When Ni3Cu3Sn2 in P-6m2, hexagonal is calculated with GGA-PBE, the calculated band gap is 0.00 eV.
We ran HSE06@PBE on wurtzite CdSe in P63mc and found that its calculated band gap is 1.30 eV. In the lab, it shows a band gap of 1.7 eV (300 K).
When Ti2NbTa2C5 in R3m, rhombohedral (under biaxial strain of -1.5% in the (0001) plane) is calculated with r²SCAN, the calculated band gap is 0.00 eV.
When Sc2Ge2Te5 in P-3m1, trigonal is calculated with GW (G0W0 from PBE), the calculated band gap is 1.03 eV.
We ran GGA-PBE on pyrite-type magnesium ditelluride and found that its calculated band gap is 1.12 eV.
We ran LDA on Ag3Sn in Fm-3m, cubic and found that its calculated band gap is 0.00 eV. In experiments on Ag3Sn (Pmmn), the band gap is 0 eV (a metal, no gap).
We ran HSE06 on Zr5SSe9 in P3m1 and found that its calculated band gap is 0.68 eV.
When HfSnS4 in Cmmm, orthorhombic (under uniaxial strain of +1.5% in the [100] direction, other dimensions fixed) is calculated with rev-vdW-DF2, the calculated band gap is 0.00 eV.
When Cs2Ag2Br3Cl3 in Fmm2 is calculated with HSE06, the calculated band gap is 0.00 eV.
When c-boron nitride is calculated with PBE0, the calculated band gap is 6.54 eV. Measurements on it find a band gap of 6.0 eV (cubic (zincblende), indirect).
When W3TiSi8 in Immm, orthorhombic is calculated with GGA-PBEsol, the calculated band gap is 0.00 eV.
We ran GGA-PBEsol on Ti6GaAs in P-6m2, hexagonal (under biaxial strain of -2% in the (0001) plane) and found that its calculated band gap is 0.00 eV.
We ran GGA-PBE on NaLaPI in P4/mmm, tetragonal and found that its calculated band gap is 0.33 eV.
When AlPb2BiO6 in Fm-3m, cubic is calculated with HSEsol, the calculated band gap is 1.04 eV.
We ran GGA-PBE on Hf4Nb in P-3m1, trigonal (at a pressure of 1 GPa) and found that its calculated band gap is 0.00 eV.
When molybdenum sulfide selenide in P-6m2, hexagonal is calculated with GGA-PBE, the calculated band gap is 0.45 eV. Experimentally, MoSeS (P3m1) has a band gap of 1.96 eV (film, 1 layer, 13 K, scanning tunnelling spectroscopy).
We ran HSE06 on YSc2N3 in Cmcm, orthorhombic and found that its calculated band gap is 1.55 eV.
When tetragonal hafnium oxide (strained +4.5% in shear between [001] and [100]) is calculated with GW (G0W0 from PBE), the calculated band gap is 6.36 eV. In experiments on unstrained HfO2 (P21/c), the band gap is 5.9 eV.
We ran HSE06 on AuFeOTe in Cmme, orthorhombic and found that its calculated band gap is 0.00 eV.
When Sr2RuO2S2 in I4/mmm is calculated with GGA-PBEsol, the calculated band gap is 0.00 eV.
We ran GGA-PBE on ordered SnS0.2Se0.2Te0.6 in I4mm, tetragonal (in the Pb5SSeTe3 lattice) and found that its calculated band gap is 0.27 eV.
When calcium stannate in R3m, rhombohedral is calculated with PBE0@PBE, the calculated band gap is 4.29 eV. In the lab, CaSnO3 (perovskite, Pnma) shows an optical gap of 4.44 eV.
When ordered In0.75Ga0.25Se0.5S0.5 in P3m1, trigonal (under biaxial strain of +1.5% in the (0001) plane) is calculated with HSE06@PBE, the calculated band gap is 1.00 eV.
We ran GGA-PBE on an atomically thin sheet of ordered Zr0.5Ti0.5SnS4 (ε_biax = +4% in plane) and found that its calculated band gap is 0.31 eV.
We ran PBE+D3(BJ) on ordered InP0.25As0.5Sb0.25 in Pm, monoclinic and found that its calculated band gap is 0.00 eV.
When CuIn2 in Fm-3m, cubic is calculated with r²SCAN, the calculated band gap is 0.00 eV.
When CdZn5SeTe5 in P3m1, trigonal is calculated with HSE06@PBE, the calculated band gap is 1.21 eV.
We ran HSE06 on a sheet of GeSSe and found that its calculated band gap is 0.76 eV.
When delta′-NbN in P63/mmc (+3% biaxial strain in the (0001) plane) is calculated with GGA-PBEsol, the calculated band gap is 0.00 eV. Measurements on unstrained NbN (δ, cubic, Fm-3m) find a band gap of 0 eV (a metal, no gap).
When Ga5AlP6 in P3m1, trigonal (strained +2.25% in shear between [0001] and [1-100]) is calculated with HSE06@PBE, the calculated band gap is 2.08 eV.
We ran SCAN on CuAu-ordered Ga0.5Al0.5N and found that its calculated band gap is 3.29 eV.
We ran TPSS on HfZrIrP in Pm, monoclinic and found that its calculated band gap is 0.00 eV.